Computed values

RbPdF5 (rubidium palladium fluoride) [Imma]; r2SCAN; effective mass of holes in the b direction 3.2 m0; effective hole mass along the crystallographic c axis 3.2 m0
La2NiO4 (lanthanum nickel oxide) [I4/mmm]; r2SCAN+U; ab-plane hole mass 0.67 m0
CrB6H16 [P-1]; r2SCAN+rVV10; hole mass 6° off the a-axis 4.3 m0; hole effective mass at 8° from the normal to the ab plane 46 m0
GeCl4 [P21/c]; r2SCAN+rVV10; effective mass of holes at 9° to the bc-plane normal 6.7 m0; effective mass of holes in the b direction 9.0 m0; hole effective mass at 9° from the c axis 11 m0
KGa2Cl7 (potassium gallium chloride) [Pna21]; r2SCAN+rVV10; effective mass of holes in the b direction 16 m0; effective hole mass along the crystallographic c axis 18 m0; hole effective mass along the a axis 28 m0
MgBaSiS4 [P21/m]; r2SCAN; effective mass of holes in the b direction 0.46 m0; effective mass of holes at 2° to the bc-plane normal 6.8 m0; hole effective mass at 2° from the c axis 11 m0
MgNiAl4O8 (magnesium nickel aluminum oxide) [R3m]; r2SCAN+U; ab-plane hole mass 7.3 m0; effective hole mass along the crystallographic c axis 31 m0
CoBa2TeO6 [C2/m]; r2SCAN+U; effective mass of holes in the b direction 4.5 m0; hole effective mass along the a axis 11 m0
TlNdS2 (thallium neodymium sulfide) [R-3m]; r2SCAN+rVV10; ab-plane hole mass 0.50 m0; effective hole mass along the crystallographic c axis 0.23 m0
C13H12N4O3S [P21/m]; r2SCAN+rVV10; effective mass of holes in the b direction 1.9 m0; effective hole mass along the crystallographic c axis 2.5 m0
K2AgLaBr6 (potassium silver lanthanum bromide) [P21/c]; r2SCAN+rVV10; hole effective mass m_h* normal to the (001) plane 1.9 m0; effective mass of holes in the b direction 3.6 m0; hole effective mass along the a axis 4.6 m0
tetragonal TlSe; r2SCAN+rVV10; ab-plane hole mass 0.35 m0; effective hole mass along the crystallographic c axis 0.99 m0 [expt.: hole mass = 0.6 m_e (conductivity and Hall effect), hole mass = 0.86 m_e (thermoelectric measurements)]
Sc2TlIO8 [Cmmm]; r2SCAN; effective mass of holes in the b direction 2.0 m0; hole effective mass along the a axis 2.1 m0; effective hole mass along the crystallographic c axis 2.5 m0
AgPS3 [P42/mnm]; r2SCAN+rVV10; ab-plane hole mass 1.8 m0; effective hole mass along the crystallographic c axis 9.2 m0
2H-AgInO2 [P63/mmc]; r2SCAN; ab-plane hole mass 1.8 m0; effective hole mass along the crystallographic c axis 2.8 m0
NaH2PO4·2H2O [P212121]; r2SCAN; effective mass of holes in the b direction 17 m0; hole effective mass along the a axis 30 m0; effective hole mass along the crystallographic c axis 32 m0